According to DFT-PBEsol, the (110) facet of Ba$_{2}$SrCl$_{6}$ (space group Immm) (8.2 Å thick) has a calculated smallest valence-to-conduction band gap at the same k-point of 5.412 eV. At the DFT-PBEsol level, HfAu$_{4}$Ga (space group Cmmm) shows a DOS within ~0.2 eV of E$_{F}$ of 0.245 states/eV per atom, a G$_{Hill}$ of 29.72 GPa, an E$_{VRH}$ of 83.90 GPa, a ν (Hill average) of 0.411, a longitudinal acoustic velocity (polycrystalline average) of 3.448 km s⁻¹ and a polycrystalline shear wave velocity of 1.338 km s⁻¹. According to DFT-HSE06, the $\mathrm{Cl_{F}}$ defect (site 1 of 2) in AgBF$_{4}$ (space group Cmcm) (1 of 24 replaced) has a calculated width of the largest electronic gap close to E$_{F}$ of 4.842 eV and a calculated energy gap between occupied and unoccupied states of 4.842 eV. At the DFT (LDA) level, Ru substituting for Co in Ti2CoAl3 (space group P63/mmc) (16.7% Ru) shows a DOS within ~0.4 eV of E$_{F}$ of 1.060 states/eV per atom, a spin polarization around the Fermi energy of 0.27 %, a total spin moment m$_{s}$ of the cell of 6.126 μ_B and a maximum local spin moment of 0.327 μ_B. At the DFT-r2SCAN level, SrCaZnPAs (space group Cmc21) shows a unit-cell edge length a of 4.224 Å, a unit-cell parameter b of 16.56 Å and a lattice parameter c of 6.873 Å. According to DFT-PBEsol, a neutral Ca-on-Pt antisite (12-fold site) in CaPt5Sb (space group P-1) (42-atom cell) has a DOS within ~0.4 eV of E$_{F}$ of 0.516 states/eV per atom. According to DFT-HSE06, the (11$\bar{2}$0) facet of K$_{2}$AgCoH$_{6}$ (space group P$\bar{3}$m1) (11.2 Å thick) has a calculated E$_{gap}$ of 3.24 eV. According to DFT-PBEsol, Fe$_{3}$Al (space group Immm) has an incompressibility of 186 GPa. Experimentally, Fe3Al (Fm-3m) has a bulk modulus of 147 GPa (sound velocities). According to TASK, the $\mathrm{Sn_{As}}$ defect in AgAl$_{3}$As$_{2}$Se$_{2}$ (space group P$\bar{4}$m2) (1 of 8 replaced) (remark: doubtful) has a total spin moment m$_{s}$ of the cell of 0.338 μ_B and a maximum local spin moment of 0.105 μ_B. According to DFT-HSE06, the (11$\bar{2}$0) facet of TaTi$_{2}$SiC$_{4}$ (space group P3m1) (4.9 Å thick) has a DOS within ~0.2 eV of E$_{F}$ of 0.106 states/eV per atom. According to SG4, Hf2CuGe2 (space group C2/m) (remark: doubtful: it includes the strain energy of another functional's geometry) has a formation energy of -0.66 eV per atom. At the DFT (LDA) level, the $\mathrm{Zr_{Ti}}$ defect (next to 6 N) in Ti$_{8}$Si$_{2}$C$_{3}$N$_{3}$ (space group P$\bar{3}$m1) (dopant: Zr, 12.5%) shows a DOS within ~0.4 eV of E$_{F}$ of 0.318 states/eV per atom. At the BEEF-vdW level, Sb substituting for Sn (site 3 of 3) in Mg6Sn5Bi (space group C2/m) (1 in 10) (remark: doubtful: it includes the strain energy of another functional's geometry) shows a ΔE$_{sub}$ of 0.03 eV. According to DFT-r2SCAN, the $\mathrm{Va_{Mo}}$ (q = 0) defect in NaMo$_{6}$Se$_{8}$ (space group R$\bar{3}$) (30-atom host supercell) has a mean radial shift ⟨Δr⟩ of the defect's first neighbours (negative if inward) of -0.036 Å and a maximum atomic displacement in the host lattice of 0.432 Å. According to DFT-PBEsol, the (100) facet of In$_{2}$GaAsSb$_{2}$ (space group I$\bar{4}$m2) (4.4 Å thick) has an electron affinity χ of 3.96 eV. According to DFT-HSE06, CsVN2 (space group Fd-3m) (remark: doubtful) has an orientationally averaged effective hole mass (harmonic average) of 0.287 mₑ. At the DFT-PBEsol level, the (100) facet of BaCaSi (space group Pnma) (16.9 Å thick) shows a surface energy per unit area of 0.91 J/m². At the BEEF-vdW level, the $\mathrm{Zn_{Ni}}$ defect (next to 6 Co and 6 Ni) in Co$_{3}$Ni$_{3}$Cu$_{4}$ (space group P3m1) (dopant: Zn, 11.1%) shows a DOS within ~0.4 eV of E$_{F}$ of 0.838 states/eV per atom, a spin polarization around the Fermi energy of -46.53 %, a total spin moment m$_{s}$ of the cell of 16.79 μ_B and a maximum local spin moment of 1.652 μ_B. At the SevenNet-l3i5 (machine-learned potential) level, the $\mathrm{Va_{Zn}}$ (q = 0) defect in Zr$_{3}$Co$_{2}$Zn (space group P4/mmm) (24-atom cell, μ$_{i}$ = μ$_{i}$(pure element)) shows a formation energy E$_{f}$ of 1.32 eV. According to DFT-PBEsol, the (0001) facet of TaRh$_{3}$ (space group R$\bar{3}$m) (11.0 Å thick) has a surface energy per unit area of 2.68 J/m². At the DFT-PBEsol level, Co$_{3}$Al$_{2}$B$_{2}$ (space group Cmmm) shows a unit-cell edge length a of 2.906 Å, a unit-cell parameter b of 16.80 Å, a lattice parameter c of 2.740 Å, a density of 6.267 g/cm^3, a mean nearest-neighbor separation of 2.106 Å and a minimum interatomic distance of 1.754 Å. At the r2SCAN+rVV10 level, the $\mathrm{In_{Sn}}$ (q = 0) defect in In$_{9}$GaSn$_{2}$ (space group P4/mmm) (24-atom cell, μ$_{i}$ = μ$_{i}$(pure element)) shows a formation energy E$_{f}$ of -0.18 eV. At the DSH level, Ca$_{4}$HfPtO$_{8}$ (space group P2/m) shows a calculated E$_{gap}$ of 4.38 eV. At the DFT-PBEsol level, Ba$_{2}$AgO$_{4}$ (space group Fmmm) shows a calculated E$_{gap}$ of 0.00 eV. At the DFT-r2SCAN level, the $\mathrm{Pt_{Cu}}$ defect in AgCu$_{2}$O$_{4}$ (space group C2/c) (1 of 8 replaced) shows a DOS within ~0.4 eV of E$_{F}$ of 0.351 states/eV per atom. According to DFT-HSE06, the (010) facet of Cd$_{3}$Zn$_{2}$SeTe$_{4}$ (space group Imm2) (8.8 Å thick) has a mean nearest-neighbor separation of 2.652 Å, an extent of the slab's atomic coordinates along the surface normal of 7.496 Å and a minimum interatomic distance of 2.497 Å. According to TPSS, the $\mathrm{Va_{Ba}}$ (q = 0) defect in Ba$_{2}$CaBiO$_{6}$ (space group R$\bar{3}$) (30-atom host supercell) has a DOS within ~0.4 eV of E$_{F}$ of 0.952 states/eV per atom. At the DFT (LDA) level, the (100) facet of SrNiSi$_{3}$ (space group I4mm) (12.4 Å thick) (remark: doubtful) shows a DOS within ~0.2 eV of E$_{F}$ of 0.352 states/eV per atom. At the DFT-PBEsol level, the $\mathrm{Cr_{Si}}$ defect in D03 Mn$_{3}$Si (1 of 8 replaced) (remark: doubtful) shows a DOS within ~0.4 eV of E$_{F}$ of 0.945 states/eV per atom. According to r2SCAN+D3(BJ), TiSnSe2Te2 (space group P2/m) has a DOS within ~0.2 eV of E$_{F}$ of 0.322 states/eV per atom. At the DFT-HSE06 level, the (11$\bar{2}$0) facet of TlCdCrCl$_{6}$ (space group P312) (13.0 Å thick) shows a mean nearest-neighbor separation of 2.436 Å, an extent of the slab's atomic coordinates along the surface normal of 12.90 Å and a minimum interatomic distance of 2.242 Å. At the DFT-PBEsol level, MnCo4Te6 (space group R-3) (remark: not the ground state) shows a magnetic moment per atom of 0.30 Bohr magnetons per atom.